Calculated properties

r2SCAN+rVV10 run on Cu1 Mn1 Te4 (P2_1/c, #14) finished: site moments (Cu) = -0.08 μB, site moments (Mn) = 4.21 μB
r2SCAN run on Eu1 Ge2 Hf1 O7 (C2, #5) finished: site moments (Eu) = 6.66 μB
r2SCAN run on Co3PdN (Pm-3m) finished: site moments (Co) = 1.74 μB, site moments (Pd) = 0.24 μB, site moments (N) = 0.14 μB; vs experiment: Co3PdN (Pm-3m): ordered moment 1.2 μB (film, for Co, magnetometry)
r2SCAN run on Cd1 Gd4 Ru1 (F-43m, #216) finished: site moments (Ru) = -0.44 μB
r2SCAN+U run on Ag1 Cl6 Pb1 Pu1 (P4_2nm, #102) finished: site moments (Pu) = 4.73 μB
r2SCAN run on B2 Ca1 Nb1 O6 (R-3, #148) finished: site moments (Nb) = 0.49 μB
r2SCAN+U run on F7 Fe1 Mn1 Na2 (Imma, #74) finished: site moments (Mn) = 4.16 μB, site moments (Fe) = -4.05 μB
r2SCAN+U run on Al1 F6 Ga1 V1 (P312, #149) finished: site moments (V) = 2.29 μB
r2SCAN+rVV10 run on Ir1 La4 Te3 (P2/c, #13) finished: site moments (Ir) = -0.04 μB
r2SCAN run on BaLaMg2 (P4/mmm) finished: site moments (La) = 0.13 μB
r2SCAN+rVV10 run on Rb3Ac2US6 (C2/m) finished: site moments (U) = 2.67 μB
r2SCAN+U run on Cs4KPu3Cl12 (Im-3m) finished: site moments (Pu) = 5.19 μB